Calculated properties

Task: estimate the LDA result for Al3Pt2 in P6_3/mmc (under an applied pressure of 3 GPa).
Answer: V/N 16 Å³/atom

Q: What does HSE12s give for delafossite CoPdO2 in R-3m ([1-100], [0001] shear strain component = +1.5%)?
A: The theoretical electronic band gap is 0.0 eV.
Measurements on unstrained CoPdO2 (R-3m) find a band gap of 0 eV (a metal, no gap).

Q: What does PBEsol give for Pd8Pt2Mn in C2/m (AFM, alternating (010) planes)?
A: The V/N is 15 Å³/atom.

Task: estimate the PBEsol+SOC result for Zn17Ce2 in R-3m.
Answer: electronic density of states near the Fermi level (within about 0.4 eV) 0.986 states/eV per atom, largest atomic spin magnetic moment 0.523 Bohr magnetons and largest orbital moment magnitude on any atom 0.540 Bohr magnetons

Q: What does r²SCAN+D3(BJ) give for Pt2ZrSSe5 in Cm?
A: The directionally averaged hole effective mass (harmonic mean) is 0.865 m₀.

Task: estimate the r2SCAN result for ReNbS3Se in P3m1.
Answer: magnetic moment per atom 0.2 Bohr magnetons per atom

Task: estimate the PET-OMat-S (machine-learned potential) result for Pd3Au2AgPb2 in Amm2.
Answer: frequency of the lowest Γ-point optical mode (negative values denote imaginary frequencies) 36.39 cm⁻¹

Q: What does PBEsol give for CrV6Ge in Pm-3 (-2.4% [001] uniaxial strain)?
A: The electronic density of states near the Fermi level (within about 0.2 eV) is 0.842 states/eV per atom, the E_strain is 6.956 meV/atom and the uniaxial normal stress (compression negative) is -6.968 GPa.

Task: estimate the r2SCAN result for RhCoCl6 in R-3 (under an applied pressure of 3 GPa).
Answer: magnetic moment per atom 0.5 Bohr magnetons per atom

Task: estimate the HSE06 result for Mg2PbS3 in P3m1.
Answer: calculated density 3.709 g/cm^3, mean nearest-neighbour distance 2.514 Å, lattice parameter a 4.073 Å, c 10.97 Å and avg. NN distance at the Mg site (4 neighbors) 2.469 Å

Task: estimate the OFR2 result for TaNb11 in Cmmm (under an applied pressure of 3 GPa).
Answer: electronic density of states near the Fermi level (within about 0.4 eV) 1.415 states/eV per atom

Task: estimate the HSE06 result for Al2NiRu4W in R-3m (+1.2% (10-10) biaxial strain).
Answer: V/N 14 Å³/atom